Computed values

CaMnS2O8 (space group C2/m) | PBEsol | largest single-site spin moment (m_max) 4.272 Bohr magnetons
gallium orthotantalate (GaTaO₄) (space group C2/m) | PET-OMAD-S (machine-learned potential) | bulk modulus 183 GPa
RbLi2ScP2 (space group P-3m1) | HSE06 | calculated energy band gap 1.62 eV
Hf₃Zr₂S₆Se₄ (space group P3m1) | PET-OMat-S+D3(BJ) (machine-learned potential) | volume per atom 22.7 Å³ per atom
Rb2CdF2I2 (space group I4/mmm) | r²SCAN+D3(BJ) | volume per atom 27.9 Å³ per atom
Ba₃S₂Se (space group P3̄m1) | B3LYP | calculated energy band gap 3.40 eV
ZrTi2PdO (space group I4/mcm) | OFR2 | calculated energy band gap 0.00 eV
Hg₃Mg₂Se₅ (space group R3m) | PBEsol (remark: without LO-TO splitting) | highest Γ-point phonon frequency 295 cm^-1
SrPdSb (space group P6₃/mmc) | r²SCAN (remark: without LO-TO splitting) | highest Γ-point phonon frequency 201 cm^-1
PbNbO₃ (space group Pm3̄m), cell parameters taken from BaNbO₃ | PBEsol | mean density of states in a window of roughly ±0.2 eV centred on EF 0.408 states/eV per atom
1T-niobium(IV) selenide, +5.4% shear deformation between [112̄0] and [0001] | vdW-DF-C09 | softest optical mode frequency at q = 0 (negative if unstable) 144.7 cm^-1
Ti₂In (space group P6₃/mmc) | r²SCAN | basal-plane resistivity due to electron-phonon scattering at 300 K 133.6 μΩ cm | c-axis electron-phonon resistivity at 300 K 43.01 μΩ cm | electron-phonon interaction constant lambda 0.751 | electronic mean free path at T = 300 K 1.713 nm
BaSrBiSbO₆ (space group Cm) | HSE06 | volume per atom 15.2 Å³ per atom
HfNi2Si3 (space group P-4m2) | HSE06 | mean density of states in a window of roughly ±0.2 eV centred on EF 0.240 states/eV per atom | GH 48.94 GPa | polycrystalline Young's modulus (Hill) 133.1 GPa | C11 277.1 GPa | C12 85.95 GPa | C13 112.0 GPa
Mg3Pt2CuGa3 (space group P-62m) | r²SCAN+SOC (remark: doubtful) | mean density of states in a window of roughly ±0.2 eV centred on EF 0.362 states/eV per atom
AlB2-type yttrium diboride (space group P6/mmm) | r²SCAN | unit cell dimension a 3.300 Å | c-axis lattice parameter 3.864 Å | crystal density 5.037 g/cm^3 | mean nearest-neighbour (NN) spacing 2.175 Å | average bond length from Y to its 12 closest atoms 2.713 Å [measured: a = 3.304, c = 3.843 Å (polycrystal, X-ray diffraction), density 5.05 g/cm³ (AlB2 type, calculated from the unit cell)]
CsBaBr3 (space group R-3c), on the lattice of CsPbBr3 | HSE06+BSE | refractive index at λ = 589 nm from the Bethe–Salpeter equation 1.898
CsCl-type barium monotelluride, -1.5% (001) biaxial strain | r²SCAN | calculated minimum direct band gap 1.381 eV
Ti2CuC (space group P63/mmc) | WC | mean density of states in a window of roughly ±0.2 eV centred on EF 0.970 states/eV per atom
KMg₂Cd₂As₃ (space group R3̄m) | BLYP | calculated minimum direct band gap 0.155 eV
In₂Al₅As₇ (space group R3m) | PET-MAD-S 1.6 (machine-learned potential) | softest optical mode frequency at q = 0 (negative if unstable) 30.87 cm^-1 | average lattice thermal conductivity at 300 K 23.53 W/m·K | phonon thermal conductivity perpendicular to the c-axis at 300 K 28.59 W/m·K | lattice thermal conductivity parallel to c (300 K) 13.39 W/m·K | Tr(κL)/3 at 300 K with zero isotopic mass variance 23.55 W/m·K
ZrNi₂Ge (space group P6₃/mmc) | LDA | mean density of states in a window of roughly ±0.2 eV centred on EF 0.692 states/eV per atom
In₅Al₃P₄Sb₄ (space group R3m) | HSE06 | calculated minimum direct band gap 0.174 eV
SrBaCu₂As₂ (space group P3̄m1) | PET-OMat-S (machine-learned potential) | C44 32.22 GPa | Poisson's ratio from the Hill-averaged bulk and shear moduli 0.219 | aggregate compressional wave velocity VP 4.248 km/s | polycrystalline transverse sound velocity 2.547 km/s | Debye temperature ΘD from the average sound velocity 290.1 K